Computed values

ScZrRh₂ intermetallic (space group P4/mmm, no. 123), substitutional Ti impurity at the Sc site, 1 in 8; r²SCAN; mean density of states in a window of roughly ±0.4 eV centred on EF 0.761 states/eV per atom
Co₃NiCu₃ intermetallic (space group Fmm2, no. 42); r²SCAN; mean density of states in a window of roughly ±0.4 eV centred on EF 0.716 states/eV per atom; spin polarization near EF -60.91 %; largest local magnetic moment (spin contribution) 1.974 Bohr magnetons
rhodium nickel germanide (Rh₄Ni₃Ge) (space group I4/mmm, no. 139), (100) slab, 3.8 Å film; vdW-DF-C09; net magnetic moment μ 0.60 μB per atom
TaPt intermetallic (space group Cmcm, no. 63), (110) slab, 10.8 Å film; PBEsol; mean density of states in a window of roughly ±0.2 eV centred on EF 1.003 states/eV per atom
TaRhAl₂ intermetallic (space group P4/mmm, no. 123), (110) slab, 4.1 Å film; HSEsol; theoretical Eg 0.00 eV
Ti₃S₅Te (space group P3m1, no. 156), substitutional P impurity at the Te site, 1 in 4; HSE06+D3(BJ); substitution energy 0.77 eV
Y5Sn3 (space group I4/mcm), (101) surface, 10.8 Å film; HSE06 (remark: doubtful: it includes the strain energy of another functional's geometry); surface formation energy 0.97 J/m2
TiTaFeCo intermetallic (space group F4̄3m, no. 216); EAM (force field); V/N 13.9 Å^3/atom
PdSbF₆ (001) surface (space group Fm3̄m, no. 225), 8.3 Å film; r²SCAN; theoretical Eg 0.00 eV
magnesium zinc tin oxide (MgZn₃Sn₂O₈) (space group C2/m, no. 12), substitutional N impurity at the O site (next to 1 Mg, 2 Sn and 1 Zn), 1 in 16; BEEF-vdW; theoretical maximum gap around the Fermi energy 0.811 eV; theoretical ε(lowest unoccupied) − ε(highest occupied) 0.068 eV
Sc3Pd2In4 (space group P-6), neutral Sc-on-In antisite (9-fold site), 27-atom cell, from the pure elements; MACE-MPA-0 (machine-learned potential); defect formation energy 0.83 eV
Mg2Cd2S3Se (space group R3m), neutral S vacancy (site 1 of 3), 32-atom cell, from the pure elements; r²SCAN; defect formation energy 4.00 eV
Pd₃Zn₂Al₂ intermetallic (space group R3̄m, no. 166), (101̄1) slab, 10.8 Å film; LDA; theoretical Eg 0.00 eV
Pt₂SSe₂Te (space group Cm, no. 8), substitutional P impurity at the S site (site 1 of 2), 1 in 6; HSE06+D3(BJ); mean density of states in a window of roughly ±0.4 eV centred on EF 0.122 states/eV per atom
Fe₄Rh₄Ni₅ intermetallic (space group P1̄, no. 2), neutral Ni on the Fe site, 26-atom cell; r²SCAN; avg. 1NN radial relaxation around the defect (+ outward, − inward) -0.012 Å; maximum atomic displacement in the host lattice 0.057 Å
RhNiP (space group P-62m), (10-10) surface, 20.4 Å film; HSE06 (remark: doubtful: it includes the strain energy of another functional's geometry); surface formation energy 1.76 J/m2
BiSeI (space group Pnma, no. 62); PBEsol; heat of formation -0.52 eV atom⁻¹; vs measured: formation enthalpy = -102.7 kJ/mol, or -0.3548 eV/atom (powder, 298 K, EMF of concentration cells)
niobium vanadium tungsten carbide (Nb₂VWC₃) (space group R3m, no. 160), neutral Nb on the W site, 28-atom cell, from the pure elements; optB88-vdW (remark: doubtful: it includes the strain energy of another functional's geometry); defect formation energy -1.57 eV
VRuRhZn intermetallic (space group F4̄3m, no. 216); PBEsol; elastic modulus C44 111.2 GPa; ν_VRH 0.322; longitudinal wave velocity of the polycrystalline aggregate 6.126 km s⁻¹; transverse sound velocity vt of the polycrystalline aggregate 3.142 km s⁻¹; elastic Debye temperature θD 444.9 K
MnBiO4 (space group Cmmm); r2SCAN+rVV10; mean density of states in a window of roughly ±0.2 eV centred on EF 0.190 states/eV per atom; spin polarization near EF 25.88 %; largest local magnetic moment (spin contribution) 3.094 Bohr magnetons
cobalt nickel germanide (CoNi₇Ge₄) (space group Pm, no. 6), neutral Ni vacancy (site 5 of 7), 24-atom cell, from the pure elements; r2SCAN+rVV10; defect formation energy 0.65 eV
calcium palladium platinum germanide (CaPdPtGe₂) (space group I4̄m2, no. 119), (100) slab, 6.4 Å film; PBEsol; surface formation energy 1.07 J/m2
rhodium germanide (RhGe₄) (space group P3₁21, no. 152), substitutional Pb impurity at the Ge site (site 1 of 3), 1 in 24; r2SCAN+SOC; mean density of states in a window of roughly ±0.4 eV centred on EF 0.252 states/eV per atom
NbMoCr2C2 (space group P4mm), (110) surface, 8.6 Å film; TM; mean density of states in a window of roughly ±0.2 eV centred on EF 0.734 states/eV per atom
Ca₄AsBiO (space group I4mm, no. 107), substitutional N impurity at the O site, 1 in 5; r²SCAN; theoretical maximum gap around the Fermi energy 1.420 eV; theoretical ε(lowest unoccupied) − ε(highest occupied) 0.000 eV
zinc-blende GaSb (space group F4̄3m, no. 216), substitutional Cl impurity at the Sb site, 1 in 16; r²SCAN; a 6.155 Å; average distance from the dopant site to its 4 nearest neighbors 2.733 Å; relative change in volume per atom 1.118 %
mercury antimonide (HgSb₂) (space group I4₁/amd, no. 141), (110) slab, 6.2 Å film; rMS-RPBEl; work function Φ 4.27 eV
MnGa₅ intermetallic (space group I4/mcm, no. 140), substitutional In impurity at the Ga site (9-fold site), 1 in 20; HSE06 (remark: doubtful: it includes the strain energy of another functional's geometry); substitution energy 0.09 eV
YScCSe (space group P6₃mc, no. 186), neutral Se vacancy, 32-atom cell, from the pure elements; PET-OMat-S (machine-learned potential); defect formation energy 3.47 eV
orthorhombic NiSe₂ (100) surface, 7.3 Å film; HSE06; work function Φ 5.06 eV
CaNi₄Sn₆ intermetallic (space group I4̄2m, no. 121), (100) slab, 10.1 Å film; r²SCAN; surface formation energy 0.86 J/m2
cadmoselite (CdSe), (101̄0) slab, 11.2 Å film; PBEsol; IP 5.69 eV; vs measured: CdSe (P63mc): ionisation energy = 6.62 eV (photoemission)